DFT results

formula	space group	system	expt.	functional	remark	result
Ge2Si	C2/m	Sb substituting for Ge (next to 3 Ge and 1 Si), under +0.5% of biaxial strain in the (001) plane ({311} on the underlying cubic axes), 1 in 24	-	PBEsol	-	lattice constant a 13.24 Å; lattice constant b 3.986 Å; lattice constant c 5.634 Å; mean distance from the doped site to its 4 nearest neighbours 2.625 Å; change in volume per atom 1.214 %
otavite (CdCO3)	R-3c	B substituting for C, 12.5% B	-	LDA	doubtful	net spin moment of the cell 0.943 μB
Cr3S4-type tricobalt tetraselenide	-	(001)-oriented surface, 15.8 Å film	-	LDA	doubtful	work function 5.1 eV
TiZrCSe	R3m	-	-	LDA	-	density of states within about 0.4 eV of the Fermi level 0.377 states/eV per atom
MoWSeTe3	P3m1	Sb dopant on a Te site (site 3 of 3), 1 in 12	-	PBE	doubtful: it includes the strain energy of another functional's geometry	substitution energy 1.2 eV
Ti2CN	P4/mmm	-	-	PBE	-	density of states within about 0.2 eV of the Fermi level 0.310 states/eV per atom; mean Fermi velocity 6.068 10⁵ m/s
SnPdZr	F-43m	(110)-oriented surface, 4.5 Å film	-	PBE	doubtful: it includes the strain energy of another functional's geometry	surface energy 1.5 J/m2
molybdenum(VI) oxide	P6/mmm	-	MoO3 (Pnma): band gap = 2.9 eV (crystalline)	LDA	-	theoretical band gap 0.0 eV
MoW2Nb	Pmmm	Ta dopant on a Nb site, 25% Ta	-	PBE	-	density of states within about 0.4 eV of the Fermi level 0.458 states/eV per atom
Sn2CuAu	P-3m1	-	-	PBEsol	-	volume 20 Å³/atom
Nb2YLaO8	C2	neutral vacant O site (site 2 of 4), 24-atom cell	-	HSE06@PBE	-	theoretical widest gap near the Fermi level 3.496 eV; theoretical gap between filled and empty levels 1.870 eV
alpha-germanium	-	-	shear modulus = 54.6 GPa, Young's modulus = 132 GPa, C11 = 129 GPa (diamond), C12 = 48.3 GPa (diamond, 300 K), C44 = 67.1 GPa (at room temperature, by ultrasonic waves, on a single crystal), Poisson's ratio = 0.278 (close to -s12/s11, cube-axis value)	PET-OMAD-S (machine-learned potential)	-	shear modulus (Hill average) 39.54 GPa; Young's modulus (Hill average) 98.18 GPa; elastic constant C11 101.8 GPa; elastic constant C12 44.03 GPa; elastic constant C44 48.82 GPa; Poisson's ratio (Hill average) 0.241
Bi2Sb4Te9	-	neutral vacant Te site (site 8 of 9) in a sheet, 30-atom cell, from the pure elements	-	PBEsol	-	formation energy 1.3 eV
NaTh3	Pm-3m	(111) surface, 11.4 Å film	-	PBEsol	-	work function 3.5 eV
ZnCu5S4Te2	P3m1	P dopant on a S site (site 3 of 4), 8.33% P	-	PBE+D3(BJ)	-	density of states within about 0.4 eV of the Fermi level 0.415 states/eV per atom
BiSbTe3	P2/m	2D sheet, 1 layer	-	r2SCAN+D4	-	ionization potential 5.3 eV